DFT results

Calculations on Cu₃GeO₄ (I4̄2m) with HSEsol yield a net spin moment of 0.12 μ_B/atom.
Calculations on Al₃Co₄Nb₂ (P3̄m1) with HSE06 yield a net spin moment of 0.69 μ_B/atom.
Calculations on Al₃Co₃MoW (Pmm2) with PBEsol (remark: doubtful: it relaxed to a cell whose proportions differ from the given one's by over 8%) yield a net spin moment of 0.13 μ_B/atom.
Calculations on CoFe₆ (R3̄m) (pressurized to 1.5 GPa) with r²SCAN yield a net spin moment of 2.45 μ_B/atom.
Calculations on HgEu (Pm3̄m) (CsCl-type before relaxation) with PBEsol yield a net spin moment of 3.50 μ_B/atom.
With HSE06, we obtain for Co2InAg3Ru4 (Amm2) (on the lattice of Co2InAg3Cu4) a net spin moment of 1.13 μ_B/atom.
Calculations on CrPS₂ (C2/m) with r²SCAN yield a net spin moment of 0.00 μ_B/atom.
Calculations on Rh4Pt6Ni2CuAu3 (P1) with HISS (remark: doubtful) yield a net spin moment of 0.61 μ_B/atom.
Calculations on fcc NpH₂ (+0.8% equibiaxial strain in (001)) with r²SCAN (remark: not the ground state) yield a net spin moment of 1.23 μ_B/atom.
With PBEsol, we obtain for V2Fe (P-3m1) (on the lattice of V2Ru) a net spin moment of 0.04 μ_B/atom.
Calculations on RuFeHfSr₃O₉ (P3m1) with HSE06 yield a net spin moment of 0.27 μ_B/atom.
With LDA, we obtain for HfTiVS6 (P3m1) a net spin moment of 0.11 μ_B/atom.
Calculations on VK₂I₅Br (I4mm) with PBEsol yield a net spin moment of 0.11 μ_B/atom.
Calculations on FeRuBa₂O₆ (Fm3̄m) with r²SCAN yield a net spin moment of 0.80 μ_B/atom.
With r²SCAN, we obtain for Co₉Ni₂FeN₃ (P3̄m1) a net spin moment of 1.28 μ_B/atom.
Calculations on GaRuMn₂ (P4/mmm) (lattice fixed to that of Mn₂FeGa) with PBEsol yield a net spin moment of 1.21 μ_B/atom. Experiment gives GaRuMn2 (C1b, F-43m) a saturation moment per atom of 0.1 μB (cubic film).
Calculations on GaCo₂Fe (P4/mmm) with HSE06 yield a net spin moment of 1.37 μ_B/atom. As measured, GaCo2Fe (Fm-3m) has a saturation moment per atom of 1.26 μB.
Calculations on FePSe₄ (C2/m) with BEEF-vdW yield a net spin moment of 0.16 μ_B/atom.
Calculations on CoNi3PtGe (P3m1) with PBEsol yield a net spin moment of 0.27 μ_B/atom.
With HSE12s, we obtain for Ni₁₇La₂ (R3̄m) (lattice fixed to that of La₂Fe₁₇) a net spin moment of 0.76 μ_B/atom.
Calculations on CrFe2AuN (P4/mmm) with PBEsol yield a net spin moment of 1.22 μ_B/atom.
Calculations on Ru₅AgCo₄ (P4/mmm) (lattice fixed to that of Co₄AgAl₅) with HSE03 yield a net spin moment of 1.87 μ_B/atom.
With LDA, we obtain for VLiPO₅ (Pnma) a net spin moment of 0.12 μ_B/atom.
With MN15-L, we obtain for MgCu2Zn3O6 (P31m) a net spin moment of 0.17 μ_B/atom.